Computed values

LaInO in P4/nmm / DFT-HSE06 / cell volume per atom 23.9 Å3/atom
ZnIn$_{2}$Te$_{4}$ in I$\bar{4}$ / r2SCAN+rVV10 / cell volume per atom 33.4 Å3/atom
Y$_{4}$C$_{5}$ in Pmc2$_{1}$ / DFT-r2SCAN / cell volume per atom 16.1 Å3/atom
HfAu$_{2}$ in Immm / DFT-r2SCAN / cell volume per atom 18.4 Å3/atom
Cu$_{4}$Zn$_{3}$Ga$_{2}$ in R$\bar{3}$m / DFT-r2SCAN / cell volume per atom 13.6 Å3/atom
Ag3SbSe4 in I-42m / HSE06+D3 / cell volume per atom 26.4 Å3/atom
Sc$_{5}$GeS$_{4}$ in I4/m / r2SCAN+rVV10 / cell volume per atom 18.2 Å3/atom
KInTe$_{2}$ in I4/mcm / HSE06+D3 / cell volume per atom 31.7 Å3/atom [experimental value: volume 33.78 Å³/atom (296 K, diffraction)]
YSb$_{15}$Br$_{48}$ in Cm / HSE06+D3 / cell volume per atom 31.4 Å3/atom
Al$_{32}$GeSi$_{15}$Te$_{16}$ in P$\bar{4}$ / HSEsol / cell volume per atom 25.9 Å3/atom
BiIn$_{2}$Se$_{4}$I in Pnma / r2SCAN+rVV10 / cell volume per atom 29.6 Å3/atom
Ag$_{16}$ScGa$_{7}$B$_{8}$Se$_{32}$ in I$\bar{4}$ / DFT-HSE06 / cell volume per atom 22.3 Å3/atom